DFT results

With r²SCAN+rVV10, we obtain for Bi$_{2}$AuO$_{2}$I$_{3}$ (P4/nmm) a cell volume per atom of 25.7 A^3/atom.

With DFT (r2SCAN), we obtain for Cs$_{2}$HgSn (P3$_{1}$21) a magnetic moment of 0.00 μB/atom.

With hybrid DFT (HSE06), we obtain for Li$_{2}$SrTiO$_{4}$ (I$\bar{4}$2m) a heat of formation of -2.79 eV/atom.

With r²SCAN+rVV10, we obtain for Ba$_{2}$CuO$_{2}$Cl (P$\bar{3}$m1) a cell volume per atom of 24.6 A^3/atom. In experiments on Ba2CuO2Cl (R-3m), the volume is 24.99 Å³/atom (diffraction).

Calculations on La$_{4}$Cu$_{3}$RhO$_{12}$ (P$\bar{1}$) with DFT (r2SCAN) yield a volumetric mass density of 7.28 g/cm^3, an energy above the convex hull of competing phases of 3 meV/atom, an E$_{coh}$ of 5.64 eV/atom and a DOS at the Fermi level of 0.04 per eV per atom.

Calculations on YSc$_{3}$O$_{6}$ (P6$_{3}$/m) with DFT-PBE yield a volumetric mass density of 4.06 g/cm^3, an energy above the convex hull of competing phases of 41 meV/atom and an E$_{coh}$ of 7.04 eV/atom.

With DFT-PBE, we obtain for K$_{4}$As$_{2}$O$_{7}$ (P1) a heat of formation of -1.66 eV/atom.

Calculations on SmCd$_{3}$ (Fm$\bar{3}$m) with DFT (r2SCAN) (remark: 4f moments left out) yield a magnetic moment of 0.00 μB/atom.